PBEsol predicts that Hf2ZrNbO8 (Pmm2) has a calculated E$_g$ of 0.00 eV.
PBE0@PBE gives M'-TaYO$_4$ a calculated E$_g$ of 6.65 eV. In experiments on TaYO4 (P2/c), the optical gap is 5.1 eV (at an unstated temperature, from absorption and luminescence, on a powder).
HSE06@PBE gives SiO2 (P3121) (at 5 GPa) a calculated E$_g$ of 7.89 eV. As measured, SiO2 (α-quartz, P3121) at ambient pressure has a band gap of 8.9 eV.
LDA predicts that NbAlPb$_2$O$_6$ (P4/mmm) (+0.5% (001) biaxial strain) has a calculated E$_g$ of 0.69 eV.